Computed values

monoclinic S2Sc3Se2 in C2/m, #12 ((001) biaxial strain, ε∥ = +3%, ε⊥ = 0) was studied in DFT (r2SCAN), where its density of states within about 0.2 eV of the Fermi level equals 0.328 states/eV per atom, its energy relative to the unstrained cell equals 19.01 meV/atom and its mean in-plane stress, positive in tension equals 4.408 GPa. Within rSCAN, tetragonal Ge5Sn3 in P-4m2, #115 (-0.75% biaxial strain parallel to (110)) is found to have a density of states within about 0.2 eV of the Fermi level of 0.029 states/eV per atom. fluorite-type LaH2 in Fm-3m was studied in r2SCAN+D4, where its density of states within about 0.2 eV of the Fermi level equals 0.301 states/eV per atom, its mean Fermi velocity equals 5.379 10⁵ m/s, its Drude plasma energy (mean over directions) equals 4.018 eV and its resistivity times mean free path, ρλ (mean over directions) equals 17.12 10⁻¹⁶ Ω m². In experiments on LaH2 (Fm-3m), the plasma energy is 3.88 eV (film, ellipsometry). Within DFT (LDA), tetragonal Al3Ru2Ta in P4mm, #99 is found to have a density of states within about 0.2 eV of the Fermi level of 0.365 states/eV per atom. Within DFT (LDA), tetragonal Al2MoPt in P4/mmm, #123 is found to have a density of states within about 0.2 eV of the Fermi level of 0.643 states/eV per atom, a mean Fermi velocity of 3.777 10⁵ m/s, a Poisson's ratio (Hill average) of 0.346, a longitudinal speed of sound in a polycrystal of 5.437 km/s, a transverse speed of sound in a polycrystal of 2.636 km/s and an elastic Debye temperature of 364.2 K. Within vdW-DF3-opt2, tetragonal Ag2CuS4Si in I-4, #82 is found to have a density of states within about 0.2 eV of the Fermi level of 0.772 states/eV per atom. tetragonal Cd2Ni3W in P4/mmm, #123 was studied in DFT (r2SCAN), where its density of states within about 0.2 eV of the Fermi level equals 0.560 states/eV per atom. tetragonal InTi3 in P4/mmm, #123 was studied in hybrid DFT (HSE06), where its density of states within about 0.2 eV of the Fermi level equals 0.688 states/eV per atom and its mean Fermi velocity equals 3.919 10⁵ m/s. trigonal AgAl2Au2Sr in P-3m1, #164 was studied in DFT (r2SCAN), where its density of states within about 0.2 eV of the Fermi level equals 0.308 states/eV per atom, its Drude plasma energy (mean over directions) equals 5.307 eV, its Drude plasma energy (in the basal plane) equals 6.406 eV, its Drude plasma energy (along c) equals 1.556 eV, its resistivity times mean free path, ρλ (mean over directions) equals 17.81 10⁻¹⁶ Ω m² and its resistivity times mean free path, ρλ (in the basal plane) equals 12.48 10⁻¹⁶ Ω m². Within hybrid DFT (HSE06), orthorhombic copper disulphide in Pnnm, #58 is found to have a density of states within about 0.2 eV of the Fermi level of 0.341 states/eV per atom. tetragonal CGe2Pb2Sn in I-4m2, #119 was studied in DFT (r2SCAN), where its density of states within about 0.2 eV of the Fermi level equals 0.234 states/eV per atom. Within DFT (r2SCAN), trigonal HfSSe5V2 in P3m1, #156 is found to have a density of states within about 0.2 eV of the Fermi level of 0.397 states/eV per atom, a spin polarisation near the Fermi level of 79.28 % and a largest spin moment on one atom of 1.375 μB. trigonal PdTe4Ti in P-3m1, #164 (using the PtPdTe4 cell parameters) was studied in DFT (r2SCAN) (remark: doubtful: the average over energy may be far from the value at the Fermi level itself, and can even change the other way), where its density of states within about 0.2 eV of the Fermi level equals 0.497 states/eV per atom. Within HSE06+D3(BJ), Pt3SeS3Te2 in P3m1 is found to have a density of states within about 0.2 eV of the Fermi level of 0.265 states/eV per atom. Within DFT (r2SCAN), CrAg3Se4 in P-43m is found to have a density of states within about 0.2 eV of the Fermi level of 0.544 states/eV per atom, a spin polarisation near the Fermi level of 46.24 % and a largest spin moment on one atom of 2.139 μB. Within DFT (r2SCAN), rhombohedral CdCu2Hg2Te5 in R3m, #160 is found to have a density of states within about 0.2 eV of the Fermi level of 0.498 states/eV per atom.